DFT results

Crystal  Symmetry  Case  Theory  Remark  Result  observed
MnFe2Ge2  Pmma  -  r2SCAN  -  average volume per atom 14 Å^3/atom  -
C15 ScAl2  -  -  r2SCAN  -  electrical resistivity due to phonon scattering at 300 K in the direction of highest conductivity (r²SCAN plus any spin-orbit coupling correction) 16.14 μΩ·cm  -
SrPd3Zn2(30-31) slab  P6/mmm  -  r2SCAN  -  work function φ 3.7 eV  -
CoGa4(11-23) slab  R-3m  spin polarization neglected  r2SCAN  -  surface energy σ 1.0 J m-2  -
GaZr4N3  P63/mmc  -  r2SCAN  -  total magnetic moment per atom 0.0 μB per atom  -
AuPb3  Pm-3m  -  r2SCAN  -  calculated E_g 0.0 eV  AuPb3 (I-42m): band gap 0 eV (a metal, no gap)
TbCuOS  P4/nmm  -  r2SCAN  -  incompressibility 101 GPa  -
Ag5Hg4P8Cl5(001) slab  C2/m  -  r2SCAN+rVV10  -  surface energy σ 0.5 J m-2  -
YAlGeO5  Pbam  -  r2SCAN  -  calculated Kane energy at the minimum direct band gap 1.51 eV  -
Cs2AgTaTe4  Fddd  -  strained cells' stresses (r2SCAN+rVV10)  -  P-wave modulus (AMSET input) 23 GPa  -
SrPbO2  C2/c  -  r2SCAN+rVV10  -  calculated density 7.75 g/cm3; energy above the convex hull of competing phases 16 meV per atom; atomisation energy per atom 4.80 eV per atom  -
Y6C2O2N  C2/m  -  HSE06  without scattering by electrons; metallic, and in good metals electrons carry most of the heat; the lattice part leaves out scattering by electrons, so may be too high  aa component of the lattice thermal conductivity tensor at 300 K (phonon Boltzmann equation, DFT-HSE06) 8.55 W m-1 K-1; κ_L along b at 300 K (BTE, HSE06) 8.19 W m-1 K-1; κ_L along c at 300 K (HSE06, phonon BTE) 6.53 W m-1 K-1; average isotopically pure lattice thermal conductivity at 300 K (BTE, HSE06) 7.65 W m-1 K-1; κ_ph at 300 K along the most thermally conductive direction, from the BTE at the HSE06 level 8.55 W m-1 K-1  -
KMn6O12  I4/m  -  an independent-particle absorption spectrum (r2SCAN, shifted to HSE06's gap)  -  independent-particle birefringence Δn in the long-wavelength limit 0.423; index of refraction n(λ → ∞) at the independent-particle level 2.68; ε_∞ (IPA) 7.17; theoretical maximum solar cell efficiency for a film 100 nm thick 26.3 %; calculated absorption onset relative to the band gap 0.07 eV  -
CsCl-type FeSi(110) slab  -  spin polarization neglected  r2SCAN  -  work function φ 5.0 eV  -
Hf2PbC  P63/mmc  -  anisotropic Eliashberg theory in r2SCAN  -  anisotropic Eliashberg T_c (r2SCAN) 0.5 K  -
BaAgSeF  P4/nmm  -  r2SCAN  -  formation energy -2.3 eV per atom  -